DFT results

According to SevenNet-0+D3(BJ) (machine-learned potential), rhombohedral CS14 (space group R-3m, No. 166) has an average volume per atom of 25.3 Å³/atom. Experiment gives it a volume of 25.30 Å³/atom (diffraction). At the r2SCAN meta-GGA level, rhombohedral TaTiAl10 (space group R-3, No. 148) shows an average volume per atom of 15.9 Å³/atom. At the PET-OMat-S (machine-learned potential) level, tetragonal Fe4Co2SiGe (space group P-4m2, No. 115) shows an average volume per atom of 11.4 Å³/atom. At the DFT-LDA level, cubic RbKNaCuF6 (space group F-43m, No. 216) shows an average volume per atom of 13.3 Å³/atom. According to PET-OMAD-S (machine-learned potential), Sc5GaAs6 (space group P4/mmm) has an average volume per atom of 19.9 Å³/atom. According to r2SCAN meta-GGA, ZnAl2O4 spinel (space group Fd-3m) (+2.4% biaxial strain in the (111) plane) has an average volume per atom of 9.8 Å³/atom. Experiment gives unstrained ZnAl2O4 (Fd-3m) a volume of 9.44 Å³/atom (diffraction). At the r2SCAN meta-GGA level, monoclinic TaNb2Ni2Al7 (space group Cm, No. 8) (under uniaxial strain of -3% in the [010] direction) shows an average volume per atom of 14.7 Å³/atom. According to r2SCAN+rVV10, tetragonal Ni5Pd (space group P4/mmm, No. 123) has an average volume per atom of 11.2 Å³/atom. At the rVV10 level, orthorhombic C2N2S3 (space group Pnma, No. 62) (P = 6 GPa) shows an average volume per atom of 15.2 Å³/atom. When C2N2S3 (Pnma) at ambient pressure is measured, the volume is 19.37 Å³/atom (diffraction). At the r2SCAN meta-GGA level, ilmenite cadmium metastannate (space group R-3, No. 148) shows an average volume per atom of 13.1 Å³/atom. According to DFT (PBEsol), tetragonal Fe2WCSn (space group P4/mmm, No. 123) (biaxially strained by -2% in the (001) plane) has an average volume per atom of 12.3 Å³/atom. At the DFT-LDA level, purple plague (gold dialuminide) shows an average volume per atom of 17.6 Å³/atom. In experiments on it, the volume is 18.00 Å³/atom (diffraction). According to DFT (PBEsol), trigonal ScInPbCl6 (space group P312, No. 149) has an average volume per atom of 30.7 Å³/atom. According to r2SCAN meta-GGA, rhombohedral MgPb3SnS5 (space group R3m, No. 160) has an average volume per atom of 24.4 Å³/atom. According to DFT-LDA, TaFeGa5 (space group P4/mmm) (-0.75% biaxial strain in the (001) plane) has an average volume per atom of 14.6 Å³/atom. According to DFT-LDA, tetragonal USn3 (space group P4/mmm, No. 123) has an average volume per atom of 22.9 Å³/atom. In the lab, USn3 (Pm-3m) shows a volume of 24.49 Å³/atom (diffraction). According to DFT (PBEsol), Ti2Nb2CrN5 (space group R-3m) (R-3m order with 14% unlike pairs) has an average volume per atom of 9.6 Å³/atom. At the vdW-DF-C09 level, ZnNbF6 (space group Fm-3m) (-1% biaxial strain in the (001) plane) shows an average volume per atom of 15.4 Å³/atom. At the CHGNet 0.3.0 (machine-learned potential) level, Ga3AlPAs3 (space group P3m1) (+2% biaxial strain in the (10-10) plane) shows an average volume per atom of 23.2 Å³/atom. According to rev-vdW-DF2, monoclinic Hf2ZrTiSe8 (space group P2, No. 3) (biaxially strained by +1.6% in the (100) plane) has an average volume per atom of 24.6 Å³/atom. According to r2SCAN meta-GGA, BaSrRu2Rh4In8 (space group P2/m) has an average volume per atom of 22.0 Å³/atom. At the HSE06 hybrid DFT level, VPb2 (space group P6222) (remark: not the ground state) shows an average volume per atom of 25.7 Å³/atom. At the PET-OMat-S (machine-learned potential) level, rhombohedral Al5NAs2Sb2 (space group R3m, No. 160) shows an average volume per atom of 23.2 Å³/atom. According to DFT (PBEsol), tetragonal TiRh (under uniaxial strain of +1.5% in the [001] direction) has an average volume per atom of 14.5 Å³/atom. When unstrained TiRh (P4/mmm) is measured, the volume is 14.95 Å³/atom (diffraction). According to Stillinger-Weber (force field), beta-HgS (space group F-43m) (+3.6% uniaxial strain along [110]) has an average volume per atom of 25.4 Å³/atom. Experimentally, unstrained HgS (F-43m) has a volume of 25.05 Å³/atom (diffraction). According to r2SCAN meta-GGA, orthorhombic Y6Ir3CoNi2Zn3 (space group Imm2, No. 44) has an average volume per atom of 19.2 Å³/atom. At the AM05 level, hexagonal Au5Ag (space group P-62m, No. 189) shows an average volume per atom of 17.2 Å³/atom. According to HSE06+D3(BJ), triclinic C10H14N4O3 (space group P-1, No. 2) (P = 2 GPa) (remark: doubtful: the cell isn't fully relaxed) has an average volume per atom of 8.3 Å³/atom. In the lab, C10H14N4O3 (P-1) at ambient pressure shows a volume of 9.83 Å³/atom (298 K, diffraction). According to PET-OMAD-S (machine-learned potential), rhombohedral In2Ga4AlP7 (space group R3m, No. 160) has an average volume per atom of 21.6 Å³/atom. At the DFT (PBEsol) level, cubic Nb6GaGe (space group Pm-3, No. 200) shows an average volume per atom of 16.7 Å³/atom. According to DFT (PBEsol), rhombohedral Ga5Al3Bi8 (space group R3m, No. 160) has an average volume per atom of 31.8 Å³/atom. According to SevenNet-0 (machine-learned potential), monoclinic AuIn4P2 (space group C2/m, No. 12) has an average volume per atom of 24.5 Å³/atom.